## Mn2Fe6AuN9 [R-3m, rhombohedral]
r2SCAN meta-GGA results
density: 6.56 g/cm^3
formation energy ΔE_cp relative to the most competing phases: 99 meV atom⁻¹
cohesive energy (E_coh): 4.63 eV/atom
D(E_F): 0.17 per eV per atom

## Ba2LaCu3O7 [Pmmm]
r2SCAN meta-GGA results
modulus of rigidity: 62 GPa
tensile modulus: 160 GPa

## KCuSc2S4(11-20) surface [R3m, rhombohedral]
r²SCAN+rVV10 results
surface energy γ: 0.79 J/m²

## Li4Zn2GaNbS8 [P-42m], (101) surface
r2SCAN meta-GGA results
remark: perhaps lowered by a distortion
surface energy γ: 0.44 J/m²

## Lu5Se6S2(210) surface [P4_332, cubic]
RPBE results
remark: relaxed again to a volume 9% larger than its try's
adsorption energy of atomic hydrogen at the GGA-RPBE level: -0.37 eV
*OH adsorption energy ΔE from RPBE: -0.76 eV
ΔE_H* − ΔE_OH* from RPBE: 0.39 eV

## SrO2 (strontium dioxide) [I4/mmm, tetragonal]
r²SCAN0 results
atomic volume: 13.7 Å^3/atom
observed: volume 13.76 Å³/atom (diffraction)

## ordered Cd0.75Zn0.25Te [P6_3mc, hexagonal], hydrogen interstitial defect (H_i)
the study of a defect (r²SCAN+rVV10, against HSE06's band edges) results
ΔH_f of the defect at E_F = E_VBM + E_g/2 in its most favorable growth limit: 2.06 eV

## Y8Ir3Pd21 [Fm-3m]
r2SCAN meta-GGA results
formation energy: -0.80 eV/atom

## MgP2 [Pna2_1, orthorhombic]
r2SCAN meta-GGA results
modulus of rigidity: 25 GPa
tensile modulus: 65 GPa

## AgHf8C4Br8 [P-3m1]
DFT (PBEsol) results
atomic volume: 19.9 Å^3/atom

## TmAgS2 [Pnma]
a search for surface states (r²SCAN) results
remark: may differ on a face or cut of like energy; 4f levels left out
calculated E_g(surface, semilocal): 2.51 eV

## GeS2 (germanium(IV) sulfide) [I-42d, tetragonal]
HSE06 hybrid DFT results
formation energy: -0.39 eV/atom
observed: GeS2 (P21/c): formation enthalpy -125 kJ/mol (at 298 K, by fluorine bomb calorimetry)

## MgBe3Po2Te2 [Pmm2, orthorhombic]
r²SCAN+rVV10 results
calculated smallest valence-to-conduction band separation at the same k-point: 1.92 eV

## Sr5Zr3F22 [P2_12_12, orthorhombic]
r2SCAN meta-GGA results
bulk modulus B_0: 79 GPa

## CuMg2O3 [P2_1/c, monoclinic]
r²SCAN+U+rVV10 results
remark: the magnetic order is undecided
total magnetic moment per atom: 0.17 μ_B/atom

## ordered In0.5Al0.5Sb(116) surface [I-42d, tetragonal]
r2SCAN meta-GGA results
surface energy γ: 0.63 J/m²

## TiPt5Cu4 [Cmmm], slab: large
RPBE results
adsorption energy of atomic hydrogen at the GGA-RPBE level: 0.02 eV
*CO adsorption energy ΔE from RPBE: -0.82 eV
ΔE_H* − ΔE_CO* from RPBE: 0.84 eV

## Ba2NiGe2 [C2/m, monoclinic]
r2SCAN meta-GGA results
atomic volume: 27.1 Å^3/atom

## HoZnPO [P6_3mc, hexagonal]
r2SCAN meta-GGA results
bulk modulus B_0: 113 GPa

## KZn2RhSe4 [P-3m1, trigonal]
HSE06 hybrid DFT results
formation energy: -0.89 eV/atom

## MgZnSiO4 [Pnma], (010) surface
r2SCAN meta-GGA results
ionisation energy: 5.41 eV

## Mg3Mo7O24 [P21]
r²SCAN+U results
modulus of rigidity: 23 GPa
tensile modulus: 52 GPa

## Fe5Ga2Sb2 [P4_2/m, tetragonal]
r2SCAN meta-GGA results
density: 7.68 g/cm^3
formation energy ΔE_cp relative to the most competing phases: 269 meV atom⁻¹
cohesive energy (E_coh): 3.63 eV/atom
D(E_F): 0.45 per eV per atom

## SrIn2P2 [R-3m, rhombohedral]
HSE06+D3 results
formation energy: -0.73 eV/atom

## brownmillerite Sr2In2O5 [Ima2]
r2SCAN meta-GGA results
total magnetic moment per atom: 0.00 μ_B/atom

## KCu3Rh6O12 [P-62m]
r2SCAN meta-GGA results
calculated E_g: 0.00 eV

## Sr2CeZrO6 [P2_1/c, monoclinic]
HSE06 hybrid DFT results
calculated E_g: 4.34 eV

## ZrNb4Si2Sb [I4/mcm, tetragonal]
r2SCAN meta-GGA results
bulk modulus B_0: 175 GPa

## CsTa2S4 [Pmmn], (010) surface
r2SCAN meta-GGA results
surface energy γ: 0.30 J/m²

## Co3Ge [Cmcm, orthorhombic]
r2SCAN meta-GGA results
largest atomic magnetic moment: 1.98 Bohr magnetons
magnetisation μ_0M: 1.08 T
unsigned degree of spin polarisation at E_F: 33 %
energy advantage of parallel spin alignment over the best alternative arrangement: 40 meV per magnetic atom

## PaPdGa4Sb [P4/mmm, tetragonal]
r2SCAN meta-GGA results
atomic volume: 19.6 Å^3/atom

## Ta3Be2Si [Pnma]
r2SCAN meta-GGA results
atomic volume: 13.7 Å^3/atom